Calculated properties

In2AlAs3 in No. 156 was studied in PBE, where its lattice constant a equals 4.266 Å, its lattice constant c equals 10.46 Å, its density equals 4.848 g/cm³, its mean distance to the nearest neighbour equals 2.574 Å and its shortest distance between two atoms equals 2.476 Å.
Cs2SnF6 in No. 164 was studied in HSE06@PBE, where its computed smallest direct gap equals 8.016 eV.
Within LDA, the (010) surface of Sn4GeS3Te2 in R3m (8.3 Å film) (remark: doubtful: it includes the strain energy of another functional's geometry) is found to have a surface energy of 0.3 J/m2.
V substituting for Ti in HfZrTi2N4 in P-1 (1 in 8) was studied in r2SCAN, where its density of states within about 0.4 eV of the Fermi level equals 0.402 states/eV per atom.
Y substituting for Ga in alpha-Ga2O3 in R-3c (1 in 16) was studied in PBEsol, where its lattice constant a equals 5.058 Å, its lattice constant c equals 13.55 Å, its mean distance from the doped site to its 6 nearest neighbours equals 2.208 Å and its change in volume per atom equals 2.777 %.
Sn2GeSSe5 in No. 8 was studied in r2SCAN+D3(BJ), where its formation energy equals -0.4 eV/atom.
A (11-20) film of CaAlSi (about 10 Å thick (on the ordered crystal's own axes), with Mg for the outermost Ca) was studied in PBEsol, where its density of states within about 0.2 eV of the Fermi level equals 0.488 states/eV per atom.
Within revPBE+D3(BJ), Li4Ag4SO3 in No. 44 (remark: doubtful: it includes the strain energy of another functional's geometry) is found to have a formation energy of -0.9 eV/atom.
Within LDA, the (101) surface of MnSn2 in I4/mcm (6.2 Å film) is found to have a net magnetic moment of 0.7 μB/atom.
Mg6S5Se in No. 156 was studied in PBEsol, where its lattice constant a equals 4.033 Å and its lattice constant c equals 19.69 Å.
The (010) surface plane of Pd2Al in No. 62 (4.1 Å slab) was studied in PBE, where its density of states within about 0.2 eV of the Fermi level equals 0.449 states/eV per atom.
The (010) surface plane of V2HfTa2C5 in No. 71 (8.8 Å slab) was studied in PBEsol, where its surface energy equals 1.6 J/m2.
Within PBEsol, the (110) surface plane of MoC in No. 216 (9.9 Å slab) is found to have a computed band gap of 0.0 eV. In experiments on bulk MoC (phase not stated), the band gap is 0 eV (a metal, no gap).
Cu on the Zn site in HgZnS2 in No. 160 (site fraction 1/7) was studied in r2SCAN, where its substitution energy equals 1.8 eV.
TiC in No. 194 was studied in SevenNet-0 (machine-learned potential), where its volume equals 12 Å³/atom. Experiment gives TiC (Fm-3m) a volume of 10.13 Å³/atom (diffraction).
The (001) surface plane of β-MoGe2 (8.2 Å slab) was studied in PBE+rVV10L, where its work function equals 4.4 eV.